| Crystal | Symmetry | System | Functional | Remark | Result | lab value |
|---|---|---|---|---|---|---|
| rhombohedral PtS₂ | R3̄m | under an applied pressure of 6 GPa | vdW-DF2 | - | volume per atom 21.2 Å³ per atom | PtS2 (P-3m1) at ambient pressure: volume 18.26 Å³/atom (diffraction) |
| cubic K₂PdF₆ | Fm3̄m | - | DFT (PBEsol) | - | Poisson's ratio (Voigt–Reuss–Hill average) 0.290; isotropic aggregate VP 3.075 km s⁻¹; polycrystalline shear wave velocity 1.673 km s⁻¹; Debye characteristic temperature from elastic data 222.7 K | - |
| orthorhombic NbW₃S₄Se₄ | Imm2 | +1% [001] uniaxial strain | r²SCAN+D3(BJ) | - | largest Nb–ligand distance in the first coordination shell 2.565 Å; average transverse strain -0.172 % | - |
| cubic CrFeRhGe | F4̄3m | - | DFT (PBEsol) | without LO-TO splitting | maximum zone-center phonon frequency (no LO-TO splitting) 230 cm-1 | - |
| cubic ordered Zn₀.₂₅Hg₀.₇₅Te | P4̄3m | - | MACE-MPA-0 (machine-learned potential) | - | isotropic aggregate VP 2.845 km s⁻¹; polycrystalline shear wave velocity 1.464 km s⁻¹; Debye characteristic temperature from elastic data 149.0 K | - |
| hexagonal ZrMn₆GaSn₅ | P6̄m2 | fixed ZrMn₆GaPb₅ cell | optB88-vdW | - | electronic density of states near the Fermi level (within about 0.4 eV) 0.991 states/eV per atom; degree of spin polarisation around EF -27.02 %; maximum site-projected spin moment 3.168 μB | - |
| rhombohedral CSe₂ | R3̄c | under an applied pressure of 1 GPa | HSE06+D3 | - | cell length a 12.26 Å; unit cell dimension c 15.77 Å; volumetric mass density 3.299 g/cm^3; average nearest-neighbor distance 1.685 Å; mean distance between the Se site and its first-shell neighbors 1.685 Å | - |
| orthorhombic CuC₂N₃ | Cmcm | [001]–[100] shear strain: +3.6% | r²SCAN+D3(BJ) | doubtful | hole effective mass (harmonic mean over directions) 1.012 m_e | - |